Within r2SCAN+D3(BJ), neutral antisite tin on the sulfur sublattice (site 3 of 3) in trigonal Hf2SnS6 (space group P-3m1, No. 164) (simulation box of 36 atoms) is found to have a cell spin magnetic moment of 1.997 Bohr magnetons and a largest atomic spin magnetic moment of 0.536 Bohr magnetons.
trigonal W2TeSe3 (space group P3m1, No. 156) was studied in rev-vdW-DF2, where its volume equals 22 Å³ per atom.
Cadmium on the gallium site in tetragonal InGaPAs (space group P-4m2, No. 115) (ε_biaxial = +1.5%, strain plane (001) in the ordered-cell basis, doping level 1/8) was studied in GGA-PBE (remark: doubtful: it includes the strain energy of another functional's geometry), where its substitution energy E_sub equals 1.1 eV.
a (110)-oriented orthorhombic Si2CGe surface (space group Pmn2_1, No. 31) (9.2 Å slab) was studied in PBE+D3(BJ) (remark: doubtful: it includes the strain energy of another functional's geometry), where its surface energy γ equals 1.6 J/m^2.
Within GGA-PBEsol, a (11-20)-oriented rhombohedral TaSiC2 surface (space group R3m, No. 160) (8.0 Å slab) is found to have a work function of 4.2 eV.
Within GGA-PBE, cubic MgZnAl4Se8 (space group F-43m, No. 216) is found to have a bulk modulus K of 62 GPa.
A neutral titanium monovacancy in tetragonal HfZrTiN3 (space group I4mm, No. 107) (simulation box of 30 atoms) was studied in GGA-PBEsol, where its average outward displacement of the defect's nearest neighbors equals 0.099 Å and its largest displacement of a host atom equals 0.128 Å.
monoclinic WIrRu2O8 (space group P2/m, No. 10) was studied in GGA-PBE, where its volume equals 11 Å³ per atom.
a (100)-oriented orthorhombic Hf2CSi surface (space group Pmn2_1, No. 31) (6.4 Å slab) was studied in GGA-PBE, where its calculated band gap E_g equals 0.0 eV.
Within GGA-PBE, cadmium on the indium site in corundum-type In2S3 (1/12 substitution) is found to have a largest atomic spin magnetic moment of 0.080 Bohr magnetons.
Within MACE-MPA-0+D3(BJ) (machine-learned potential), S substituting for N (site 7 of 8) in Ge3Si3N8 (space group Pm) (1 in 16) is found to have a substitution energy E_sub of 2.3 eV.
Within GGA-PBEsol, Si2COS (space group Cc) is found to have a bulk modulus K of 58 GPa.
a (11-20)-oriented alpha-LiGaO2 surface (space group R-3m, No. 166) (5.8 Å slab) was studied in HSE06@PBE, where its ionization potential (IP) equals 7.3 eV.
tetragonal HfZrO4 (space group I4_1/a, No. 88) was studied in HSE06@PBE, where its calculated largest energy gap near the Fermi level equals 6.297 eV and its calculated E_LUMO − E_HOMO equals 6.297 eV.
trigonal CuGaSSe (space group P3m1, No. 156) was studied in PET-OMAD-S (machine-learned potential), where its volume equals 20 Å³ per atom.
Antimony on the cadmium site in tetragonal MgCdSn2P4 (space group I-4, No. 82) (1/4 substitution) was studied in DFT-LDA (remark: doubtful: it includes the strain energy of another functional's geometry), where its substitution energy E_sub equals 2.4 eV.
Within SevenNet-l3i5 (machine-learned potential), a neutral aluminum monovacancy in rhombohedral InAlO3 (space group R32, No. 155) (vs. pure elements, 40 atoms/cell) is found to have a formation enthalpy of 11.0 eV.
Within PET-MAD-S 1.6 (machine-learned potential), tetragonal Cd2TeSe (space group P-4m2, No. 115) is found to have a VRH shear modulus G of 13.58 GPa, a polycrystalline Young's modulus (Hill) of 36.75 GPa, a highest Gamma-point phonon wavenumber of the calculated cell of 165.2 1/cm, an excess enthalpy over a mechanical mixture of F-43m CdTe and F-43m CdSe of 13.56 meV atom⁻¹, a Voigt-Reuss-Hill Poisson ratio ν_VRH of 0.353 and a polycrystalline longitudinal elastic wave velocity v_l of 3.271 km s⁻¹.
Within HSE06@PBE, trigonal K2PdC2 (space group P-3m1, No. 164) is found to have a calculated direct band gap of 2.391 eV. In the lab, it shows a smallest direct gap of 2.55 eV (powder, diffuse reflectance).
Within GGA-PBEsol, B substituting for C in MnFeC2O6 (space group R-3) (1 in 8) (remark: not the ground state) is found to have an a of 4.711 Å, a c-axis lattice parameter of 15.18 Å, a mean distance between the dopant and its 3 nearest neighbours of 1.381 Å and a volumetric strain based on volume per atom of -0.168 %.
Within GGA-PBE, carbon on the arsenic site (site 3 of 3) in rhombohedral Al5PAs3Sb (space group R3m, No. 160) (1/12 substitution) is found to have an a of 4.022 Å, a c-axis lattice parameter of 50.01 Å, a mean distance between the dopant and its 4 nearest neighbours of 2.044 Å and a volumetric strain based on volume per atom of -3.648 %.
tetragonal SnSi (space group I-4m2, No. 119) was studied in GGA-PBEsol, where its volume equals 27 Å³ per atom.
Within HSE06@PBE, monoclinic SnGeSTe (space group Cm, No. 8) is found to have a calculated band gap E_g of 0.2 eV.
α-cristobalite GeO2 (space group P4_12_12, No. 92) was studied in r²SCAN, where its direction-averaged hole mass m_h (harmonic mean) equals 2.662 m₀.